Compound; Space group; Theory; Result; lab value
Ga2PdMg; Cmcm; r2SCAN; bulk modulus 93 GPa; -
Mo3Li4O8; R3m; r²SCAN+U; "density 5.15 g/cm³; energy above competing phases 60 meV/atom"; -
RbNiC2N2Br; I4/mmm; r2SCAN; calculated least direct gap 1.94 eV; -
Ca3Li4Si2N6; P-1; PBEsol; calculated least direct gap 2.83 eV; -
CuNiLi3Si2; R3m; a learned potential, on a structure that the potential relaxed and DFT didn't; "volume by a learned potential, on a structure that it relaxed and DFT didn't 11.73 Å³ per atom; formation energy by a learned potential, on a structure that it relaxed and DFT didn't -0.302 eV per atom; energy above rivals by a learned potential, on a structure that it relaxed and DFT didn't 24 meV per atom"; -
ScGeSe3; R-3; HSE06; calculated band gap 1.86 eV; -
AlMg3NaS5; Cm; HSE06; calculated least direct gap 3.69 eV; -
Mn2LiO4; Pmn21; r²SCAN+U; "density 4.36 g/cm³; energy above competing phases 52 meV/atom; states at Fermi level 0.30 per eV per atom"; Mn2LiO4 (spinel, Fd-3m): density = 4.2 g/cm³ (theoretical density)
CrFeNiO4; Imma; r²SCAN+U; volume 10.2 Å³/atom; -
rock salt MgTe; -; r2SCAN; formation energy -0.99 eV/atom; MgTe (P63mc): formation enthalpy = -208 kJ/mol (powder, tabulated experimental enthalpy)
TlF3; Pnma; HSE06; calculated least direct gap 3.33 eV; -
KSiBO4; C2; HSE06; formation energy -2.62 eV/atom; -